DFT results

DFT-LDA run on As₂Mo₃P₆W (No. 8) finished: density of states within about 0.4 eV of the Fermi energy = 0.203 states/eV per atom
r2SCAN meta-GGA run on FeGa₂Zr₆ (No. 189), Pb_Ga, 1 in 6 finished: density of states within about 0.4 eV of the Fermi energy = 0.996 states/eV per atom
HSE06 hybrid DFT run on Ag₇Au₂Ga₂ (No. 12) finished: density of states within about 0.4 eV of the Fermi energy = 0.234 states/eV per atom
HSE06 hybrid DFT run on Ta3Mo2 (R-3m), Zr substituting for Ta (next to 7 Mo and 7 Ta), 1 in 21 finished: density of states within about 0.4 eV of the Fermi energy = 0.650 states/eV per atom
DFT (PBEsol) run on Heusler AlCu₂Ti, vanadium incorporated on the Ti sublattice, 1 in 8 finished: density of states within about 0.4 eV of the Fermi energy = 0.521 states/eV per atom, spin polarisation of the electronic states near the Fermi level = 11.44 %, total spin magnetic moment of the cell = 0.943 μB, max. atomic spin moment ms = 0.971 μB
DFT (PBEsol) run on φ-Al₁₀Mn₃, Ni_Al (12-fold site), 1 in 20 finished: density of states within about 0.4 eV of the Fermi energy = 0.524 states/eV per atom, spin polarisation of the electronic states near the Fermi level = 10.77 %, total spin magnetic moment of the cell = 2.944 μB, max. atomic spin moment ms = 0.536 μB
DFT-LDA run on Ca2RuZn3 (R-3m), neutral H interstitial, 24-atom cell finished: density of states within about 0.4 eV of the Fermi energy = 0.497 states/eV per atom
r2SCAN meta-GGA run on A15 V3Pd (Pm-3n), Sn substituting for V, 1 in 24 finished: density of states within about 0.4 eV of the Fermi energy = 1.160 states/eV per atom
MS-B86bl run on L21 AlCo₂Fe finished: density of states within about 0.4 eV of the Fermi energy = 0.267 states/eV per atom, spin polarisation of the electronic states near the Fermi level = 54.54 %, max. atomic spin moment ms = 2.798 μB [experiment: CoFe0.5Al0.5 (Pm-3m): ordered moment 2.68 μB (film, 10 nm, for Fe, 300 K, XMCD sum rules)]
r²SCAN+SOC run on CuNi₄Zr (No. 216), neutral V_Cu, 24-atom cell finished: density of states within about 0.4 eV of the Fermi energy = 0.716 states/eV per atom
r2SCAN meta-GGA run on B₄Co₃Fe (No. 36) finished: density of states within about 0.4 eV of the Fermi energy = 0.497 states/eV per atom, spin polarisation of the electronic states near the Fermi level = -42.36 %, max. atomic spin moment ms = 1.322 μB
HSE06 hybrid DFT run on CCoRh₂Sc (No. 123), Pd_Rh, 1 in 12 finished: density of states within about 0.4 eV of the Fermi energy = 0.232 states/eV per atom
optB88-vdW run on In₂TiZn (No. 123) finished: density of states within about 0.4 eV of the Fermi energy = 0.418 states/eV per atom
r²SCAN+D3(BJ) run on Pt₄S₄Se₃Te (No. 6), Bi_S (site 3 of 4), 1 in 8 finished: density of states within about 0.4 eV of the Fermi energy = 0.245 states/eV per atom
BEEF-vdW run on MnS₄Ti (No. 10), I_S (next to 1 Mn and 2 Ti), 1 in 24 finished: density of states within about 0.4 eV of the Fermi energy = 0.423 states/eV per atom, spin polarisation of the electronic states near the Fermi level = -17.50 %, total spin magnetic moment of the cell = 17.61 μB, max. atomic spin moment ms = 2.913 μB
AM05 run on CoNi3Cu3 (R3m) finished: density of states within about 0.4 eV of the Fermi energy = 1.012 states/eV per atom, spin polarisation of the electronic states near the Fermi level = -55.72 %, max. atomic spin moment ms = 1.629 μB
DFT (PBEsol) run on Au₅In₂Pd (No. 55), Zn_In, 12.5% Zn finished: density of states within about 0.4 eV of the Fermi energy = 0.357 states/eV per atom
HSE06 hybrid DFT run on Sn8Si7C (P1), Bi substituting for Si (site 7 of 7), 1 in 14 finished: density of states within about 0.4 eV of the Fermi energy = 0.116 states/eV per atom
HSE06 hybrid DFT run on Fe₄Ni₇Pt₃ (No. 123), Mn_Ni (site 1 of 4), 14.3% Mn (remark: doubtful: it relaxed to a cell whose proportions differ from the given one's by over 8%) finished: density of states within about 0.4 eV of the Fermi energy = 0.349 states/eV per atom, spin polarisation of the electronic states near the Fermi level = -33.66 %, total spin magnetic moment of the cell = 24.03 μB, max. atomic spin moment ms = 4.325 μB
HSE06 hybrid DFT run on AlC₃Mg₂Nb₆ (No. 8) finished: density of states within about 0.4 eV of the Fermi energy = 0.337 states/eV per atom, Hill-averaged shear modulus GH = 95.91 GPa, Hill-averaged Young's modulus = 238.4 GPa, ω_max(Γ) of the simulation cell = 669.5 cm⁻¹, VRH Poisson's ratio = 0.243, vL (polycrystal) = 6.817 km s⁻¹
SCAN+rVV10 run on La₄PtS₂Se (No. 10) finished: density of states within about 0.4 eV of the Fermi energy = 0.644 states/eV per atom
r²SCAN-L run on Al₅AuGaLa (No. 99) finished: density of states within about 0.4 eV of the Fermi energy = 0.275 states/eV per atom
r²SCAN+rVV10 run on Nb₄NiZr₄ (No. 139) finished: density of states within about 0.4 eV of the Fermi energy = 1.221 states/eV per atom
r2SCAN meta-GGA run on AgCu₇ (No. 65), neutral Ag_Cu (site 2 of 3), 32-atom cell finished: density of states within about 0.4 eV of the Fermi energy = 0.276 states/eV per atom
r2SCAN meta-GGA run on Al₂CoLaMg (No. 123), Pt_Co, 1 in 8 finished: density of states within about 0.4 eV of the Fermi energy = 0.396 states/eV per atom
r2SCAN meta-GGA run on TaCo (Cmcm) finished: density of states within about 0.4 eV of the Fermi energy = 1.036 states/eV per atom
HSE06 hybrid DFT run on Ge₂Ru₂Sr (No. 139) finished: density of states within about 0.4 eV of the Fermi energy = 0.286 states/eV per atom
DFT-LDA run on Ba₂Ir₃O₈ (No. 12) (remark: doubtful: the average over energy may be far from the value at the Fermi level itself, and can even change the other way) finished: density of states within about 0.4 eV of the Fermi energy = 0.467 states/eV per atom
SCAN run on GeIrSi₂Sr (No. 42) finished: density of states within about 0.4 eV of the Fermi energy = 0.359 states/eV per atom
MS-B86bl run on C₂SiV₃ (No. 194), neutral v_V (6-fold site), 48-atom cell finished: density of states within about 0.4 eV of the Fermi energy = 0.618 states/eV per atom
r²SCAN+SOC run on LiIrPb2O6 (R3), Mg substituting for Li, 1 in 4 finished: density of states within about 0.4 eV of the Fermi energy = 0.352 states/eV per atom
vdW-DF-C09 run on CoF₆Tl (No. 148) finished: density of states within about 0.4 eV of the Fermi energy = 0.550 states/eV per atom, spin polarisation of the electronic states near the Fermi level = -80.54 %, max. atomic spin moment ms = 2.997 μB